{"formula": "ordered Zr0.5Ti0.5O2", "sg": "I-4m2, tetragonal", "case": "yttrium incorporated on the zirconium sublattice, site fraction 1/5", "expt.": "undoped Zr0.5Ti0.5O2 (alloy, Pbcn): band gap = 3.65 eV (diffuse reflectance at room temperature)", "xc": "LDA+U", "theoretical largest energy gap near the Fermi level [eV]": 2.510, "theoretical energy gap between occupied and unoccupied states [eV]": 0.000}
{"formula": "lonsdaleite (C)", "case": "substitutional phosphorus, site fraction 1/48", "expt.": "undoped C (diamond, Fd-3m): band gap = 5.5 eV", "xc": "r2SCAN meta-GGA", "theoretical largest energy gap near the Fermi level [eV]": 3.001, "theoretical energy gap between occupied and unoccupied states [eV]": 0.000}
{"formula": "alpha-cristobalite-like CO2", "case": "(100) facet, film thickness 6.1 Å", "xc": "HSE06@PBE", "theoretical E_g (direct) [eV]": 7.226}
{"formula": "tungsten germanide (WGe2)", "sg": "I4/mmm, tetragonal", "case": "(110) facet, film thickness 9.4 Å", "xc": "PET-MAD-S 1.6 (machine-learned potential)", "E_surf [J m⁻²]": 1.52}
{"formula": "akimotoite (MgSiO3)", "sg": "R-3, rhombohedral", "expt.": "MgSiO3 (enstatite, Pbca): band gap = 8.8 eV (300 K, normal-incidence specular reflectance)", "xc": "PBEsol+D3", "theoretical E_g (direct) [eV]": 6.163}
{"formula": "Sb2Te3", "sg": "R-3m", "expt.": "volume = 31.24 Å³/atom (diffraction)", "xc": "DFT-LDA", "mean atomic volume [Å^3/atom]": 30.9}
{"formula": "S1 Se2 Te1 Zn4", "sg": "Pm, monoclinic", "case": "neutral interstitial sulfur, 32-atom supercell, elemental reference states", "xc": "PBE+D4", "remark": "doubtful: it includes the strain energy of another functional's geometry", "defect formation energy [eV]": 1.32}
{"formula": "Mo2 Nb2 Se5 Te3", "sg": "Pm, monoclinic", "case": "neutral molybdenum vacancy (site 1 of 2), 24-atom supercell, elemental reference states", "xc": "DFT (PBE)", "remark": "doubtful: it includes the strain energy of another functional's geometry", "defect formation energy [eV]": 3.32}
{"formula": "titanium oxide (TiO2)", "sg": "Pnma, orthorhombic", "case": "(001) facet, film thickness 18.1 Å", "expt.": "TiO2 (rutile, P42/mnm): electron affinity = 4 eV (single crystal, derived from Au barrier height, assuming effective mass 9 m0, Au Schottky barrier)", "xc": "DFT (PBE)", "CBM depth below vacuum [eV]": 3.90}
{"formula": "Ni-Al compound NiAl4", "sg": "I4/m, tetragonal", "case": "(110) facet, film thickness 17.3 Å", "xc": "PBE+D2", "remark": "doubtful: it includes the strain energy of another functional's geometry", "E_surf [J m⁻²]": 1.07}
{"formula": "strontium lead telluride (SrPbTe2)", "sg": "R-3m, rhombohedral", "case": "(11-20) facet, film thickness 4.7 Å", "xc": "DFT (PBE)", "theoretical E_g (direct) [eV]": 2.261}
{"formula": "rhombohedral Bi2Se3", "sg": "R-3m", "case": "sheet, 2 layers", "xc": "PBE+D3(BJ)", "cleavage energy [J m⁻²]": 0.41}
{"formula": "Ga2AlP2As", "sg": "P3m1", "case": "Ge substituting for P (next to 3 Al and 1 Ga), 1 in 8", "xc": "HSE06 hybrid DFT", "theoretical largest energy gap near the Fermi level [eV]": 1.522, "theoretical energy gap between occupied and unoccupied states [eV]": 0.000}
{"formula": "chalcopyrite BeSiAs2", "sg": "I-42d, tetragonal", "xc": "PET-OMat-S (machine-learned potential)", "mean atomic volume [Å^3/atom]": 19.4}
{"formula": "monoclinic ZrO2", "sg": "P21/c", "case": "(010) surface, 10.4 Å film", "expt.": "bulk ZrO2 (monoclinic, P21/c): smallest direct gap = 5.3 eV (electron energy loss spectroscopy)", "xc": "DFT-LDA", "theoretical E_g (direct) [eV]": 2.147}
{"formula": "Ge2 N4 Si1", "sg": "Pm, monoclinic", "case": "carbon incorporated on the nitrogen sublattice (site 1 of 8), site fraction 1/16", "xc": "PBE+D3(BJ)", "net spin magnetisation per cell [μ_B]": 1, "largest on-site spin moment [μ_B]": 0.840}